| crystal | space group | system | theory | remark | result | experiment |
|---|---|---|---|---|---|---|
| orthorhombic ordered Sc0.75In0.25N | #65 | biaxially strained by -2.4% in the (001) plane | GLLB-SC | - | calculated band gap 2.2 eV | - |
| Ta2S5 | Pmmn | - | DFT (PBE) | doubtful: it includes the strain energy of another functional's geometry | ΔEf -0.7 eV per atom | - |
| hexagonal Cu2Cd5 | #194 | uniaxial strain ε = -0.75% along [0001] | DFT (PBE) | - | unit cell dimension a 8.382 angstrom; c 8.755 angstrom; crystallographic density Dx 8.593 g/cm3; mean NN distance 2.692 angstrom; shortest center-to-vertex distance in the Cu coordination polyhedron 2.628 angstrom; distance from Cu to its farthest first-shell neighbor 3.145 angstrom | - |
| cubic LiAg2Cd | #225 | - | DFT (PBEsol) | - | atomic volume 17 Å^3/atom | - |
| MnPtAs | F-43m | spins ferromagnetic | DFT (PBEsol) | - | net magnetic moment μ 1.3 Bohr magnetons per atom | - |
| GeSc2Te4 | - | 2D sheet | DFT (PBEsol) | - | CBM effective mass 1.32 mₑ | - |
| monoclinic ZrSnS2Se2 | #8 | biaxially strained by +2.4% in the (100) plane | r2SCAN+rVV10 | - | N(E) within ~0.2 eV of EF 0.096 states/eV per atom | - |
| SnSb2Te4 | - | 2D sheet, in-plane strain: +1.6%, biaxial | DFT (PBE) | - | ionization potential (IP) 5.1 eV | - |
| Ca2TiGeO6 | P4/mmm | - | CHGNet 0.3.0 (machine-learned potential) | - | Hill shear modulus 96.76 GPa; VRH-averaged elastic modulus E 247.4 GPa; C11 324.1 GPa; C12 123.8 GPa; C13 119.3 GPa; C33 304.7 GPa | - |
| HfV4N5 | Immm | on the lattice of HfTi4N5 | DFT (r2SCAN) | - | N(E) within ~0.2 eV of EF 0.720 states/eV per atom | - |
| orthorhombic boron nitride (BN) | #42 | uniaxial strain ε = -1.2% along [100] | rev-vdW-DF2 | - | atomic volume 9 Å^3/atom | unstrained BN (F-43m): volume 5.91 Å³/atom (diffraction) |
| epsilon-Ag3Sn | Pmmn | +1.5% biaxial strain in the (001) plane | DFT (PBE) | - | calculated band gap 0.0 eV | unstrained Ag3Sn (Pmmn): band gap 0 eV (a metal, no gap) |